First-principles data

1. 3C-silicon carbide: revPBE volume 11 Å³/atom; vs observed: volume 10.35 Å³/atom (diffraction)
2. alpha-quartz silica: GGA-PBE volume 13 Å³/atom; vs observed: volume 12.56 Å³/atom (298 K, diffraction)
3. Al1 Cu2 In1 O4 in P-3m1: GGA-PBEsol volume 12 Å³/atom
4. rock-salt lithium iodide: PET-OMAD-S (machine-learned potential) volume 26 Å³/atom; vs observed: volume 27.00 Å³/atom (diffraction)
5. Al1 As6 In5 in Cm: PET-OMAD-S (machine-learned potential) volume 27 Å³/atom
6. B4 Co1 Lu2 Ru5 in Cmmm: r²SCAN volume 13 Å³/atom
7. Mo1 S1 Se1 in P3m1: rVV10 volume 20 Å³/atom
8. Ca4 Hf1 S12 Zr3 in Pm: MACE-MPA-0 (machine-learned potential) volume 22 Å³/atom
9. Ag1 Cd1 Cu1 in Cmcm: PBE+D4 volume 17 Å³/atom
10. Al4 Mg5 N8 Zn1 in P1: r²SCAN volume 11 Å³/atom
11. O4 Si1 Sn1 in Pmmm: r²SCAN volume 10 Å³/atom
12. Mg2Ge2As3P in C2: SevenNet-0 (machine-learned potential) volume 25 Å³/atom
13. Al1 Ga3 N3 P1 in Cm: GGA-PBEsol volume 13 Å³/atom
14. C1 Si3 in P-4m2: LDA volume 14 Å³/atom
15. Co1 Ga1 Hf1 in P-62m: PET-OMat-S (machine-learned potential) volume 15 Å³/atom
16. Cd1 Pb3 S4 in R-3m: GGA-PBE volume 25 Å³/atom
17. Ge2Se3S in P1: GGA-PBE volume 33 Å³/atom
18. Cd1 Mg3 O6 Zn2 in Pm: r²SCAN volume 13 Å³/atom
19. HfSiO4 (hafnium silicate) in Cmmm: MACE-MPA-0 (machine-learned potential) volume 10 Å³/atom; vs observed: HfSiO4 (I41/amd): volume 10.73 Å³/atom (diffraction)
20. Hg2 S1 Se2 Te1 Zn2 in R3m: Stillinger-Weber (force field) volume 26 Å³/atom
21. beta-gallium nitride: GGA-PBEsol volume 11 Å³/atom; vs observed: GaN (P63mc): volume 11.52 Å³/atom (diffraction)
22. rutile titanium dioxide: SevenNet-l3i5 (machine-learned potential) volume 11 Å³/atom; vs observed: volume 10.39 Å³/atom (diffraction)
23. Br1 C2 I1 Y2 in Cm: PBE+D3(BJ) volume 22 Å³/atom
24. wilkmanite (Ni3Se4) in C2/m: MACE-MPA-0 (machine-learned potential) volume 17 Å³/atom; vs observed: volume 16.79 Å³/atom (diffraction)